Simulation summary

Crystal; Symmetry; Case; Functional; Remark; Result; expt.
CoNi2Cu2; R3m; -; EAM (force field); -; mean atomic volume 11.3 Å³ per atom; -
Sn2Ge2P2IBr; -; atomically thin sheet, biaxially strained in plane by -0.75%; PET-OMAD-S (machine-learned potential); -; "total energy per atom referenced to zero strain 0.590 meV atom⁻¹; average in-plane stress (tensile positive) -0.577 N/m"; -
wadsleyite (Mg2SiO4); Imma; -; DFT (PBEsol); -; mean atomic volume 9.7 Å³ per atom; volume = 9.63 Å³/atom (diffraction)
GeSSe; -; atomically thin sheet, biaxially strained in plane by +2%; DFT (PBE); -; "⟨dNN⟩ 2.517 Å; thickness excluding van der Waals radii 2.873 Å; shortest Ge–neighbor distance in the first coordination shell 2.490 Å; longest center-to-vertex distance in the Ge coordination polyhedron 2.571 Å"; -
ZnPb2O3; P4/nmm; -; r2SCAN meta-GGA; doubtful: it includes the strain energy of another functional's geometry; enthalpy of formation -1.31 eV per atom; -
TaC; Fm-3m; at the lattice parameters of ZrC; r2SCAN meta-GGA; -; calculated band gap Eg 0.00 eV; -
PbSi7C8; P3m1; at 8 GPa; DFT-LDA; -; "cell parameter a 3.100 Å; unit cell dimension c 20.48 Å; ρ 4.870 g cm⁻³; ⟨dNN⟩ 1.869 Å; shortest C–neighbor distance in the first coordination shell 1.801 Å; longest center-to-vertex distance in the C coordination polyhedron 1.891 Å"; -
SbAlSe2Te; -; sheet, on the lattice of SbScSe2Te; DFT (PBEsol); -; "⟨dNN⟩ 2.738 Å; thickness excluding van der Waals radii 6.419 Å; avg. NN distance at the Al site (6 neighbors) 2.738 Å"; -